First-principles data

PBE+D3(BJ) run on VZrS4 (P2/m) finished: computed VBM–CBM gap = 0.0 eV
GW (G₀W₀@PBE) run on RbAuSe (Cmcm), +3% [001]/[010] shear strain finished: computed smallest direct gap = 3.141 eV
HSE06@PBE run on Zr3GeO8 (Pmmm), uniaxial [010] strain of +1% finished: computed VBM–CBM gap = 3.1 eV
DFT (LDA) run on TiNbN2 (P4/mmm) finished: ΔE_f = -1.8 eV atom⁻¹
DFT (r2SCAN) run on Fe3Co4Pt5 (Pmmm) (remark: doubtful: it includes the strain energy of another functional's geometry) finished: ΔE_f = -0.3 eV atom⁻¹
hybrid DFT (HSE06) run on BaTiO3 (Amm2), (100) plane strained biaxially by +1.2% finished: computed smallest direct gap = 4.618 eV [lab value: unstrained BaTiO3 (tetragonal, P4mm): smallest direct gap 3.13 eV (single crystal, 298 K, from k^2 extrapolation, optical absorption edge)]
revTPSS run on fcc Cu finished: volume = 11 A^3/atom [lab value: volume 11.81 Å³/atom (diffraction)]
DFT-PBEsol run on TaNb2C3 (I4/mmm), keeping the TaNb2N3 lattice finished: mean nearest-neighbor separation = 2.178 Å, average C-site bond length (6 nearest neighbors) = 2.190 Å
PBE+U run on Li6NiB4O10 (P-1) finished: total magnetic moment per atom = 0.1 μB per atom
DFT-PBE run on rock-salt CaS, +4.5% [110]/[001] shear strain finished: mean nearest-neighbor separation = 2.859 Å, shortest Ca nearest-neighbour distance = 2.859 Å, first-shell Ca bond distance (max.) = 2.859 Å
DFT (r2SCAN) run on zinc-blende SnC finished: computed smallest direct gap = 1.059 eV
DFT (LDA) run on CsCl-type RuSi (Pm-3m) finished: volume = 12 A^3/atom
HSE06@PBE run on BaCaZr2O6 (I-42m) finished: computed smallest direct gap = 5.527 eV
DFT-PBEsol run on MgZn2Te3 (P3m1) finished: mass per unit volume = 5.015 g/cm³, mean nearest-neighbor separation = 2.661 Å, lattice parameter a = 4.361 Å, lattice parameter c = 21.63 Å, average Te-site bond length (4 nearest neighbors) = 2.683 Å
DFT (r2SCAN) run on alpha-quartz SiO2, (0001) plane strained biaxially by -0.8% finished: computed smallest direct gap = 6.916 eV [lab value: unstrained SiO2 (P42/mnm): optical gap 8.75 eV (single crystal, 290 K, optical absorption threshold)]
DFT (LDA) run on δ-WN finished: electronic DOS in a window of about ±0.2 eV centered on the Fermi energy = 0.488 states/eV per atom, ⟨v_F⟩ = 7.346 10⁵ m/s